GLLB-SC run on Mg₂SiS₄ (P-3m1, trigonal) finished: hole mass (harmonic mean over directions) = 2.809 m_e
r2SCAN run on Sr₂HfSe₄ (I4/mmm, tetragonal) finished: hole mass (harmonic mean over directions) = 0.662 m_e
PBEsol run on YScTl₂S₄ (P2/m, monoclinic) finished: hole mass (harmonic mean over directions) = 0.298 m_e, shear modulus (Hill average) = 31.08 GPa, Young's modulus (Hill average) = 78.27 GPa, Poisson's ratio (Hill average) = 0.259, longitudinal speed of sound in a polycrystal = 4.030 km/s
r2SCAN+D3(BJ) run on C₁₀H₈N₆ (P2₁/c, monoclinic), under +3.38% shear between [100] and [010] (remark: doubtful) finished: hole mass (harmonic mean over directions) = 3.281 m_e
PBEsol run on WGeO₄ (Pnna, orthorhombic), +2% (001) biaxial strain, out-of-plane dimension fixed (remark: doubtful) finished: hole mass (harmonic mean over directions) = 2.864 m_e
WC run on PbTe (P6₃mc, hexagonal), in the HgTe lattice (remark: doubtful: the gap is so narrow that the bands may be inverted) finished: hole mass (harmonic mean over directions) = 0.309 m_e [experiment: unstrained PbTe (Fm-3m): hole mass 0.2 m_e (overall value)]
r2SCAN run on O3-LiCrO₂, +0.8% uniaxial deformation along [0001] (remark: not the ground state) finished: hole mass (harmonic mean over directions) = 3.534 m_e, largest spin moment on one atom = 2.871 μB, energy relative to the unstrained cell = 0.242 meV/atom, uniaxial stress, positive in tension = 1.535 GPa [experiment: unstrained LiCrO2 (R-3m): ordered moment 2.68 μB (for Cr, neutron diffraction)]
r2SCAN run on Ba₂OTe (P4/nmm, tetragonal), -2% isotropic strain within the (001) plane finished: hole mass (harmonic mean over directions) = 0.508 m_e, median energy of the optical transitions = 5.963 eV, energy relative to the unstrained cell = 9.360 meV/atom, mean in-plane stress, positive in tension = -2.274 GPa
EV93 run on BaNb₂O₆ (Pmma, orthorhombic), -1.6% isotropic strain within the (010) plane (remark: doubtful) finished: hole mass (harmonic mean over directions) = 2.215 m_e
r2SCAN run on RaAs₂O₆ (P-31m, trigonal) finished: hole mass (harmonic mean over directions) = 2.233 m_e
vdW-DF-cx run on MgInGaSiO₆ (R3, rhombohedral) finished: hole mass (harmonic mean over directions) = 1.742 m_e
MVS run on HfSn₃SSe₇ (P3m1, trigonal) finished: hole mass (harmonic mean over directions) = 0.347 m_e
r2SCAN run on CH₄N₂Se (Pmc2₁, orthorhombic), under +1.8% shear between [100] and [001] finished: hole mass (harmonic mean over directions) = 1.192 m_e
PBEsol run on MgCrF₅ (C2/c, monoclinic), in the MnCrF₅ lattice (remark: doubtful) finished: hole mass (harmonic mean over directions) = 4.877 m_e
GLLB-SC run on epsilon-In₂S₃, +1.5% [0001] uniaxial strain, lateral dimensions fixed finished: hole mass (harmonic mean over directions) = 0.756 m_e
r2SCAN run on La₂FeAlO₆ (C2/m, monoclinic), +2% isotropic strain within the (001) plane (remark: doubtful) finished: hole mass (harmonic mean over directions) = 1.766 m_e
r2SCAN run on trirutile MgTa₂O₆, -1.5% uniaxial deformation along [110] finished: hole mass (harmonic mean over directions) = 1.887 m_e, energy relative to the unstrained cell = 3.088 meV/atom, uniaxial stress, positive in tension = -5.845 GPa
BLYP run on Ca₂HgO₃ (Immm, orthorhombic) finished: hole mass (harmonic mean over directions) = 1.127 m_e, shear modulus (Hill average) = 22.91 GPa, Young's modulus (Hill average) = 63.68 GPa, Poisson's ratio (Hill average) = 0.390, longitudinal speed of sound in a polycrystal = 4.572 km/s
r2SCAN+D3(BJ) run on cinnabar-type HgSe, under +1.2% shear between [11-20] and [1-100] (remark: doubtful: two programs disagree under rev-vdW-DF2) finished: hole mass (harmonic mean over directions) = 1.188 m_e [experiment: unstrained HgSe (zinc blende, F-43m): hole mass 0.78 m_e]
GFN1-xTB (tight binding) run on beta-Si3N4 (P63/m), -2.4% uniaxial strain along [0001], other dimensions held finished: hole mass (harmonic mean over directions) = 1.739 m_e, energy relative to the unstrained cell = 8.031 meV/atom, uniaxial stress, positive in tension = -9.638 GPa
rev-vdW-DF2 run on POBr₃ (Pmn2₁, orthorhombic), in the POCl₃ lattice finished: hole mass (harmonic mean over directions) = 1.231 m_e
r2SCAN run on MgC₂ (P4₂/mnm, tetragonal), +0.75% isotropic strain within the (110) plane finished: hole mass (harmonic mean over directions) = 1.419 m_e, energy relative to the unstrained cell = 0.829 meV/atom, mean in-plane stress, positive in tension = 1.459 GPa
r2SCAN run on Zr₃Pt₂NiSi₃ (P3m1, trigonal), in the Ti₃Pt₂NiSi₃ lattice finished: hole mass (harmonic mean over directions) = 1.317 m_e, shear modulus (Hill average) = 92.57 GPa, Young's modulus (Hill average) = 248.9 GPa, elastic constant C11 = 386.9 GPa, elastic constant C12 = 208.2 GPa
rev-vdW-DF2 run on Sn₃Br₄I₂ (P-3m1, trigonal), +2% isotropic strain within the (0001) plane (remark: doubtful) finished: hole mass (harmonic mean over directions) = 1.128 m_e
PBEsol run on CaGa2S4 (I422) finished: hole mass (harmonic mean over directions) = 0.732 m_e
rev-vdW-DF2 run on La₂WO₆ (Pmn2₁, orthorhombic), -2.25% (001) biaxial strain, out-of-plane dimension fixed (remark: doubtful) finished: hole mass (harmonic mean over directions) = 2.378 m_e
HSE06 run on BaErP₂O₈ (P-3m1, trigonal) finished: hole mass (harmonic mean over directions) = 2.391 m_e, largest spin moment on one atom = 3.424 μB
MS0 run on Ba₂CaSe₂F₂ (P-4m2, tetragonal) (remark: doubtful) finished: hole mass (harmonic mean over directions) = 1.213 m_e
LDA run on SrCdGeSe₄ (Ama2, orthorhombic) finished: hole mass (harmonic mean over directions) = 0.665 m_e
PBEsol run on Ca3Sc2O6 (I4/mmm) finished: hole mass (harmonic mean over directions) = 1.210 m_e
r2SCAN run on Sr₂SbI (R-3m, rhombohedral) finished: hole mass (harmonic mean over directions) = 0.585 m_e, shear modulus (Hill average) = 14.57 GPa, Young's modulus (Hill average) = 36.35 GPa, elastic constant C11 = 48.75 GPa, elastic constant C12 = 15.17 GPa
TASK run on HfPt₂S₂Se₄ (Cm, monoclinic) finished: hole mass (harmonic mean over directions) = 1.280 m_e